Simulation summary

| formula | symmetry | system | theory | remark | calculated band gap [eV] | expt. |
|---|---|---|---|---|---|---|
| NbP | I4₁md | (100) face, slab thickness = 8.4 Å | HSE06 | doubtful: the step to a band edge, which was taken from another method's bands, may not hold here | 0.0 | bulk NbP (non-centrosymmetric tetragonal, I41md): band gap = 0 eV (metallic, no gap) |
| BN | P-6m2 | sheet, 3 layers | HSE06 | - | 5.7 | BN (P-6m2): optical gap = 6.15 eV (nanostructure, 1 layer, 4 K, deep-UV reflectance contrast) |
| PbSnTe₂ | - | (110) thin film, ~10 Å thick ({100} of the parent cubic lattice), outermost Sn replaced by Ge | HSE06@PBE | - | 0.6 | - |
| SnO | Pmn2₁ | 2D sheet, 2 monolayers | PBE+D3(BJ) | - | 2.0 | SnO (P4/nmm): optical gap = 4.2 eV (nanostructure, 1 layer, electron energy-loss onset) |
| α-Ga2O3 | R-3c | (0001) surface, 4.5 Å film | HSE06@PBE | - | 4.1 | bulk Ga2O3 (α, corundum, R-3c): band gap = 5.1 eV |
| CdIn | Cmmm | - | PBEsol | - | 0.0 | - |
| In2GaP3 | I-4m2 | (100) surface, 4.0 Å film | PBEsol | - | 1.5 | - |
| zinc-blende ZnS | F4̄3m | (110) face, slab thickness = 13.3 Å | HSE06@PBE | - | 3.6 | bulk ZnS (F-43m): band gap = 3.7 eV (295 K, optical transmission) |
| B2 TiRu | Pm3̄m | - | LDA | - | 0.0 | band gap = 0 eV (B2, a metal, no gap) |
| NbS2 | P42/mnm | (110) surface, 8.5 Å film | PBEsol | - | 0.0 | bulk NbS2 (2H, P63/mmc): band gap = 0 eV (a metal, no gap) |
| Li₃Ga₂AlS₅O | Cm | - | PBE0@PBE | - | 3.3 | - |
| Li₃PSe₄ | I4̄2m | (100) face, slab thickness = 14.9 Å | HSE06 | - | 2.2 | - |
| CsSrBr3 | Pnma | (100) surface, 12.6 Å film | PBE+D4 | - | 4.1 | - |
| boehmite (HAlO₂) | Cmc2₁ | 2D sheet, 3 monolayers | HSE06@PBE | - | 6.1 | - |
| Co₂SbAsS₂ | P2₁ | - | PBE | - | 0.5 | - |
| 1T-SnSe2 | P-3m1 | sheet, 3 layers | HSE06@PBE | - | 1.2 | bulk SnSe2 (P-3m1): band gap = 1.0 eV |
| monoclinic NaOH | - | (010) face, slab thickness = 5.1 Å | HSE06@PBE | - | 4.1 | - |
| ilmenite CdSnO₃ | - | (112̄0) face, slab thickness = 8.2 Å | r²SCAN | - | 1.7 | bulk CdSnO3 (ilmenite, R-3): band gap = 3.07 eV |
| GeSb2SeTe3 | R3m | sheet, 1 layer | HSEsol | - | 0.4 | - |
| Li₄AlTaO₆ | Amm2 | - | HSE06@PBE | - | 5.1 | - |
| ZrCl₄ | P2/c | - | r²SCAN | - | 4.0 | - |
| TiVSi₄ | P2/c | (001) face, slab thickness = 8.7 Å | LDA | - | 0.0 | - |
| Ge2Sn4S3Se3 | P2/m | - | PBEsol | - | 0.0 | - |
| ordered Ga₀.₅Al₀.₅N | Cm | - | PBE+D3 | - | 3.0 | - |
| 3R-MoS₂ | R3m | 2D sheet, 2 monolayers | non-SCC DFTB+LJ (tight binding) | - | 2.0 | - |
| YInScAlO6 | R3 | - | GW (G0W0@PBEsol) | - | 5.0 | - |
| BaSrTiO4 | I4mm | (100) surface, 9.8 Å film | HSE06 | - | 3.2 | - |
| vacancy-ordered double perovskite Rb₂PdCl₆ | - | - | LDA | - | 0.7 | - |
| Bi₂Te₃ | R3̄m | 2D sheet, 1 layer thick | revPBE+D3(BJ) | - | 1.2 | Bi2Te3 (R-3m): band gap = 0.5 eV (film, 1 layer, In situ ARPES) |
| GaAl₅Sb₄As₂ | Pm | - | HSE06@PBE | - | 1.5 | - |
| MoSeTe | P3̄m1 | - | PBEsol | - | 0.4 | - |
| Lu₂Co₅RuB₄ | Cmmm | - | PBEsol | - | 0.0 | - |